RPBE predicts that a (101)-oriented MgNiAs surface (#62) has an Ead of Cl using RPBE of -1.83 eV.
r²SCAN+rVV10 predicts that the (0001) surface of BaAuBi (P-6m2) has a work function Φ of 1.48 eV.
HSE06 gives Sr3Sb2O3 (#186) a calculated band gap of 2.25 eV.
PBEsol predicts that Si: the Si(001) surface with 1 B, 1 Cl and 3 H added, and 1 Si removed, structure 98f075 has an energy difference ΔE with respect to the starting configuration of 0.14 eV.
r²SCAN+rVV10 predicts that CsLi4Pb2Cl13 (#1) has a crystallographic density Dx of 3.50 g/cm3 and a crystal binding energy relative to isolated atoms of 3.08 eV per atom.
r²SCAN+rVV10 gives KN3 (#205) a calculated band gap of 5.30 eV.
G0W0@r²SCAN predicts that SrOsO5 (#14) has a calculated electronic energy gap Eg in the G0W0 approximation of 3.28 eV.
r²SCAN with spin-orbit coupling gives Pb2(HF2)(PF6)F2 (#2) a valence-band-edge spin splitting calculated with r²SCAN of 0.000 meV, a r2SCAN-calculated Rashba SOC parameter α of the VB edge of 0.00 eV Å, a CBM spin splitting (r2SCAN) of 0.000 meV, a Rashba parameter at the conduction band minimum (r2SCAN) of 0.00 eV Å and a valley splitting at the valence band maximum (r2SCAN) of 0.000 meV.
PBEsol predicts that HfO2: monoclinic HfO2 with 1 Ag, 2 N and 1 H added, and 3 O removed, structure 1c5213 has an energy difference ΔE with respect to the starting configuration of -0.37 eV.
In the lab, UO3 (Pm-3m) shows a volume of 17.82 Å³/atom (diffraction). r²SCAN gives alpha-UO3 (#164) a mean atomic volume of 12.8 A^3/atom.
r²SCAN+rVV10 gives a (001)-oriented HfPdPb surface (#129) a work function Φ of 4.68 eV.
HSE06 gives LiPaO3 (I41/amd) a calculated band gap of 4.16 eV.
r²SCAN+rVV10 predicts that AlZrTe (#139) has an E_f of -0.68 eV per atom.
HSE06 predicts that TaS2Cl2 (#12) has a calculated min. direct gap of 2.21 eV.
r²SCAN gives BaBe4Si3 (#123) an E_f of 0.06 eV per atom.
When CsBiS2 (P21/c) is measured, the band gap is 1.43 eV (β, CsSbS2 type). HSE06 gives beta-CsBiS2 (#14) a calculated min. direct gap of 2.53 eV.
PBEsol predicts that GaN: GaN with 1 O added, and 1 Ga and 1 N removed, in charge state −1, structure 303b6c has an energy difference ΔE with respect to the starting configuration of -1.12 eV.
PBE gives the (211) surface of Y3InN (Pm-3m) a surface energy σ of 1.36 J m⁻².
r²SCAN gives AgSe (#225) an E_f of -0.06 eV per atom.
r²SCAN+rVV10, against HSE06's band edges gives Te on I's site in NaSr6N3I4 (R-3m) a donor ionization energy ΔED from the conduction band edge of 2.20 eV, an acceptor CTL w.r.t. VBM of 0.60 eV and a trap depth of the deepest defect level, relative to the nearest band edge of 0.60 eV.
PBEsol predicts that In2O3: In2O3 with 4 O added, in charge state −2, structure 77bf04 has an energy difference ΔE with respect to the starting configuration of 0.21 eV.
r²SCAN gives BaZn2O3 (Immm) an ionisation energy of a hydrogen-like donor of 11.32 meV, an aB* of a hydrogen-like donor of 28.0 angstrom and a static relative permittivity εr screening a point charge of 22.7.
vdW-DF3-opt2 gives BiICl2 (#2) a crystallographic density Dx of 4.79 g/cm3.
r²SCAN predicts that Zr3Co3SnBi2 (#119) has a mean atomic volume of 19.6 A^3/atom.